PBEsol run on BiInS3 (bismuth indium sulfide) (P2_1/m) finished: volume = 25.0 Å³/atom
rev-vdW-DF2 run on CsCl-type ruthenium aluminide finished: volume = 13.5 Å³/atom; vs observed: volume = 13.39 Å³/atom (diffraction)
LC-ωPBE run on KZn2AlO4 (I-42m) finished: volume = 12.4 Å³/atom
HSE06 run on ordered Sc0.25Ga0.25Al0.5N (Pmm2) finished: volume = 11.6 Å³/atom
PBEsol run on Mg-Al-Sn compound Mg6AlSn (P4/mmm) finished: volume = 21.3 Å³/atom
N12 run on In6BAs7 (R3m) finished: volume = 26.0 Å³/atom
r2SCAN+D3(BJ) run on HfTiTe4 (P2/m), at 4.5 GPa finished: volume = 25.9 Å³/atom
MACE-MPA-0 (machine-learned potential) run on ordered Hf0.5Zr0.5TaGe (I4mm), -1% uniaxial strain parallel to [110] finished: volume = 18.5 Å³/atom
r2SCAN+D3(BJ) run on Rb2PdF6 (rubidium palladium fluoride) (P-3m1) finished: volume = 15.7 Å³/atom; vs observed: Rb2PdF6 (Fm-3m): volume = 17.48 Å³/atom (diffraction)
r2SCAN run on BaPtAu4 (Cmmm), at 1 GPa finished: volume = 21.3 Å³/atom
PBEsol run on NbAu5 (Cmmm) finished: volume = 17.1 Å³/atom
vdW-DF-cx run on nickel dioxide (P6_3mc), under biaxial strain of -1.5% in the (0001) plane (remark: doubtful: it relaxed to a cell whose proportions differ from the given one's by over 8%) finished: volume = 9.4 Å³/atom
OFR2 run on Ti-Nb-Mo compound TiNbMo3 (R3m) finished: volume = 15.9 Å³/atom
vdW-DF2 run on HfTaSnSe6 (hafnium tantalum tin selenide) (P3m1) finished: volume = 27.8 Å³/atom
PET-OMAD-S+D3(BJ) (machine-learned potential) run on Li2AgAuTiS4 (I222) finished: volume = 18.4 Å³/atom
HSE06 run on Pb3HgSeTe3 (Amm2) finished: volume = 33.7 Å³/atom
r2SCAN run on TaWAl2 (Pm) finished: volume = 15.8 Å³/atom
SevenNet-0 (machine-learned potential) run on YZr2N3 (I4/mmm) finished: volume = 13.1 Å³/atom
GFN1-xTB (tight binding) run on ordered Ge0.25Si0.75 (Pmma), +1% uniaxial strain parallel to [100] finished: volume = 22.6 Å³/atom
HSE06 run on In2AlPTe3 (Cm) finished: volume = 31.1 Å³/atom
PBEsol run on Zr2NiP (zirconium nickel phosphide) (Amm2) finished: volume = 16.3 Å³/atom
r2SCAN-L run on InGa2NSb2 (Cm) finished: volume = 23.6 Å³/atom
r2SCAN+rVV10 run on titanium ditelluride (R3m) finished: volume = 27.9 Å³/atom; vs observed: TiTe2 (P-3m1): volume = 26.76 Å³/atom (diffraction)
PBEsol run on Sb3AlPAs3 (R3m) finished: volume = 29.0 Å³/atom